potassium ethanedioate (space group Pbam) was studied in r²SCAN+rVV10, where its volume equals 13.8 Å³/atom. Experimentally, it has a volume of 14.35 Å³/atom (diffraction).
Within r²SCAN+rVV10, Lu<sub>5</sub>Sb<sub>2</sub>Te<sub>2</sub> (space group I4/mmm) is found to have a volume of 26.9 Å³/atom.
Within r²SCAN+rVV10, KBa7Fe3GeS16 (space group Pm, No. 6) is found to have a volume of 25.8 Å³/atom.
Within r2SCAN, VTi<sub>3</sub>C<sub>3</sub>N (space group Pm-3m) is found to have a volume of 9.6 Å³/atom.
CsTiCl3 (space group Pm-3m) was studied in r²SCAN+U, where its volume equals 27.5 Å³/atom.
Within r2SCAN, Ga<sub>2</sub>Ni<sub>3</sub>Mg (space group P-3m1) is found to have a volume of 12.4 Å³/atom.
Within r2SCAN, Al<sub>4</sub>Zn (space group R-3m) is found to have a volume of 15.6 Å³/atom.
Within r²SCAN+rVV10, W<sub>2</sub>Ba<sub>3</sub>O<sub>9</sub> (space group R-3c) is found to have a volume of 14.6 Å³/atom. As measured, it has a volume of 14.77 Å³/atom (diffraction).
Within r²SCAN+rVV10, Na2CdSnS4 (space group I-4) is found to have a volume of 25.8 Å³/atom.
Within r2SCAN, BiBe<sub>2</sub>Ni<sub>5</sub> (space group P4/nmm) is found to have a volume of 12.5 Å³/atom.
Within r2SCAN, Sr3PbGa8S16 (space group Fddd) is found to have a volume of 23.6 Å³/atom.
Within r2SCAN, Bi<sub>2</sub>W<sub>4</sub>Ti<sub>2</sub>Na (space group I4/mmm) is found to have a volume of 19.6 Å³/atom.
Al<sub>5</sub>Ga<sub>2</sub>Te<sub>10</sub> (space group R3) was studied in r²SCAN+rVV10, where its volume equals 31.9 Å³/atom.
Within r2SCAN, Pd<sub>5</sub>NiMn<sub>2</sub> (space group Cmmm) is found to have a volume of 14.3 Å³/atom.
Within HSEsol, Ga<sub>2</sub>Zn<sub>5</sub>Mg<sub>17</sub>Se<sub>24</sub> (space group Pm) is found to have a volume of 25.1 Å³/atom.
Ni9Zn2Ga4Al3 (space group P31m) was studied in r2SCAN, where its volume equals 11.8 Å³/atom.
GePoO<sub>4</sub> (space group I4<sub>1</sub>/amd) was studied in r2SCAN, where its volume equals 13.3 Å³/atom.
Within r2SCAN, Ti<sub>6</sub>N<sub>7</sub> (space group R-3) is found to have a volume of 9.9 Å³/atom.
Bi<sub>17</sub>RhMg<sub>18</sub>CaNa<sub>17</sub> (space group P4mm) was studied in r²SCAN+rVV10, where its volume equals 28.0 Å³/atom.
La<sub>2</sub>BaO<sub>4</sub> (space group R3m) was studied in HSE06, where its volume equals 20.4 Å³/atom.
OsSbS (space group P21/c) was studied in r²SCAN+rVV10, where its volume equals 18.5 Å³/atom.
B-ditantalum pentoxide was studied in r2SCAN, where its volume equals 12.0 Å³/atom. In experiments on Ta2O5 (Pmmm), the volume is 12.73 Å³/atom (diffraction).
Within r2SCAN, Li2AcInSe4 (space group Ama2) is found to have a volume of 26.0 Å³/atom.
anhydrous magnesium sulfate (space group Pnma) was studied in r2SCAN, where its volume equals 11.4 Å³/atom. When it is measured, the volume is 11.30 Å³/atom (4 K, diffraction).